| Formula | Symmetry | System | Method | Remark | Result | lab value |
|---|---|---|---|---|---|---|
| Pt3Cu2 | R-3m, #166 | at a pressure of 8 GPa | EAM (force field) | - | softest optical mode frequency at q = 0 (negative if unstable) 42.77 cm⁻¹ | - |
| ScZnCoGa | F-43m, #216 | - | SevenNet-0 (machine-learned potential) | - | elastic stiffness c11 90.88 GPa; elastic stiffness c12 101.3 GPa; elastic stiffness c44 14.46 GPa | - |
| SnGe | R-3m | at 2 GPa | MS0 | - | mean atomic volume 27.9 Å3/atom | - |
| Cd5HgS4Te2 | P1 | - | Stillinger-Weber (force field) | - | softest optical mode frequency at q = 0 (negative if unstable) 63.73 cm⁻¹ | - |
| In3AsSb2 | I-4m2, #119 | - | r²SCAN | without LO-TO splitting | highest-frequency Γ mode without LO–TO splitting 197 cm⁻¹ | - |
| Ni7Ge | Fm-3m, #225 | +3.6% (001) biaxial strain | r2SCAN+rVV10 | - | total magnetic moment per atom 0.47 μ_B/atom | - |
| CsLuScF7 | Amm2, #38 | - | rSCAN | doubtful: it includes the strain energy of another functional's geometry | E_f -4.09 eV per atom | - |
| Ba2TiOS3 | Immm, #71 | - | r2SCAN+D3(BJ) | doubtful | average high-frequency dielectric constant 7.208; orientationally averaged refractive index in the long-wavelength limit 2.685 | - |
| Al3NPAs | Imm2, #44 | - | PET-MAD-S 1.6 (machine-learned potential) | - | θ_D from the mean sound velocity 551.5 K | - |
| ZrV3Ru4 | Im-3m, #229 | - | PBEsol | - | bulk modulus K 239 GPa | - |
| ordered Ba0.75Sr0.25 | I4/mmm, #139 | - | rMS-RPBEl | - | mean atomic volume 67.6 Å3/atom | - |
| CdBiO2I | I4mm | - | HSE06 | - | calculated minimum direct energy gap 2.719 eV | CdBiO2I (alloy, I4/mmm): band gap = 2.52 eV (nanostructure, optical absorption edge) |
| MgHgTh2N4 | Pmm2 | - | r²SCAN | - | E_f -1.04 eV per atom | - |
| Fr2Na3I2Cl3 | Cm, #8 | - | PET-MAD-S 1.6 (machine-learned potential) | - | E_f -1.91 eV per atom | - |
| Al3PAs2 | P6_3mc, #186 | - | r²SCAN | - | m_h* (harmonic average over directions) 0.358 m₀ | - |
| Ir2NiSi6 | P-3m1 | - | r²SCAN | - | calculated bandgap energy 0.00 eV | - |